Computed values

1. PdHf (Pmma, No. 51): HSE03+SOC calculated band gap 0.00 eV
2. VZr3Ta2N6 (P-6m2, No. 187): HSE06 calculated band gap 0.00 eV
3. Zr2PtPdGa2 (P-6m2): HISS+SOC calculated band gap 0.00 eV
4. Ta5WC6 (C222, No. 21): LDA calculated band gap 0.00 eV
5. Al4Ga3ZnLa2 (P-4m2, No. 115): HISS calculated band gap 0.00 eV
6. In2TeS (Pmn21, No. 31), -1.2% uniaxial strain along [001]: HSE06 (remark: doubtful: the k-points may have missed a band edge, or a crossing of bands) calculated band gap 1.52 eV
7. KLiIn2Se4 (I-4): HSE06 calculated band gap 2.34 eV
8. ZnCo2V (Fm-3m, No. 225): PBEsol+DMFT calculated band gap 0.00 eV
9. AuAg3Pd4Sc4 (Imm2, No. 44): PBEsol calculated band gap 0.00 eV
10. Ga2In3AsSb4 (R3m, No. 160): HISS+SOC calculated band gap 0.20 eV
11. Ba2MgTeO6 (Fm-3m): HSE06 calculated band gap 4.07 eV
12. α-cobalt (P63/mmc, No. 194), +2% uniaxial strain along [1-100], other dimensions held: PBEsol+SOC calculated band gap 0.00 eV [measured: unstrained Co (P63/mmc): band gap = 0 eV (a metal, no gap)]
13. Ag2Ca (Imma, No. 74), +3% biaxial strain in the (010) plane: HSE06 calculated band gap 0.00 eV
14. Be4SO3 (P-43m, No. 215): r2SCAN+D4 calculated band gap 3.35 eV
15. MoRe2S5Se (Cm, No. 8): r2SCAN+D3(BJ) calculated band gap 0.31 eV
16. TlRb2I3 (Immm, No. 71), +0.75% biaxial strain in the (001) plane: GW (G0W0 from HSE06) calculated band gap 5.52 eV
17. Al3Li2NiY3 (P-62m, No. 189), on the lattice of Y3NiZn2Al3: TM calculated band gap 0.00 eV
18. Ni5Ir (Cmmm, No. 65), -0.75% biaxial strain in the (010) plane: PBEsol calculated band gap 0.00 eV
19. Zn2KBO3Cl2 (R32, No. 155), +1.5% biaxial strain in the (0001) plane, other dimensions held: HSE06 calculated band gap 5.50 eV [measured: unstrained Zn2KBO3Cl2 (R32): optical gap = 6.39 eV (UV absorption)]
20. chalcopyrite-type CuPN2, -3.6% uniaxial strain along [001]: r2SCAN+D4 calculated band gap 2.03 eV
21. Cs5F4Cl (C2/m, No. 12), +2.25% shear strain between [100] and [010]: HISS+SOC calculated band gap 7.18 eV
22. Ti2CrN (R-3m): HSE06 calculated band gap 0.00 eV
23. PtHfSi (F-43m, No. 216): r2SCANh calculated band gap 1.88 eV
24. In4N2PAs (Cm): optPBE-vdW calculated band gap 0.00 eV
25. TiNbN (P31m, No. 157): r2SCAN+rVV10 calculated band gap 0.00 eV
26. AgY2C (R-3m, No. 166): HISS calculated band gap 0.00 eV
27. PbBa4O5 (I4, No. 79), +3% biaxial strain in the (001) plane: HISS+SOC calculated band gap 3.93 eV
28. Ge2BiSbTe5 (Cm): HSE06 calculated band gap 0.33 eV
29. Al4P3As (R-3m, No. 166): LDA calculated band gap 0.00 eV
30. Rb2LiIrI5Br (Cm): evGW0@r2SCAN calculated band gap 3.44 eV
31. zinc telluride (R3m, No. 160): DSH calculated band gap 2.68 eV [measured: ZnTe (F-43m): band gap = 2.3 eV (bulk)]
32. RbPtO6I (P312): mTASK calculated band gap 3.01 eV